compound	symmetry	system	method	result	experiment
tetragonal BaAuIn₂Ge	I4mm, No. 107	at the lattice parameters of BaAuAl₂Ge	rev-vdW-DF2	density of states N(E) averaged over approximately EF ± 0.2 eV 0.265 states/eV per atom	-
Cu3TaSe2Te2	Cmm2	-	DFT-HSE06	calculated VBM–CBM gap 1.90 eV	-
trigonal In₂GaP₃	P3m1, No. 156	-	GLLB-SC	calculated VBM–CBM gap 1.26 eV	-
tetragonal Ba₂Sr₂Cd₄Si₃Ge	I4mm, No. 107	at the lattice parameters of Ba₂Sr₂Mg₄Si₃Ge	BLYP	calculated VBM–CBM gap 0.00 eV	-
cubic Ba₂ZrSnO₆	Fm3̄m, No. 225	-	DFT-r2SCAN	formation energy -3.06 eV atom⁻¹	-
orthorhombic ordered Mg₀.₇₅Zn₀.₂₅O	Pmmm, No. 47	12 GPa	DFT-r2SCAN	unit cell dimension a 2.925 Å; b lattice parameter 4.131 Å; lattice constant c 5.844 Å; crystal density 4.757 g cm⁻³; mean nearest-neighbour (NN) spacing 2.056 Å; smallest first-neighbour distance of magnesium 2.039 Å	-
tetradymite-type Sb₂SeTe₂	-	under +4.5% shear between [11̄00] and [0001]	optPBE-vdW	strain energy 2.309 meV/atom; τ 0.437 GPa	-
r-BN	-	+1% strain applied along the [112̄0] axis	DFT-HSE06	calculated min. direct gap 6.096 eV	BN (hexagonal (layered), P63/mmc): smallest direct gap 6.42 eV (film, 300 K, photocurrent excitation spectroscopy)